{"compound": "Lu2ScNb", "space_group": "Pmm2", "system": "on the lattice of Y2ScNb", "method": "LDA", "near-Fermi-level density of states (DOS, window half-width ≈ 0.2 eV) [states/eV per atom]": 1.177, "mean Fermi velocity ⟨vF⟩ [10⁵ m/s]": 2.272}
{"compound": "B2 RuAl", "system": "lattice parameters set to RuGa values", "experiment": "unstrained RuAl (Pm-3m): shear modulus 106 GPa (polycrystal, experimental column of Table 8), Young's modulus 267 GPa", "method": "PBEsol", "near-Fermi-level density of states (DOS, window half-width ≈ 0.2 eV) [states/eV per atom]": 0.796, "mean Fermi velocity ⟨vF⟩ [10⁵ m/s]": 5.578, "GH [GPa]": 110.5, "Young's modulus (Voigt–Reuss–Hill average) [GPa]": 281.6, "elastic stiffness coefficient c11 [GPa]": 322.2, "elastic stiffness coefficient c12 [GPa]": 150.2}